Benchmark for CH3KO4S (P21/c)

Volume
- calculated, r²SCAN+rVV10: 11.26 Å³/atom
- measured: 11.65 Å³/atom (130 K, diffraction)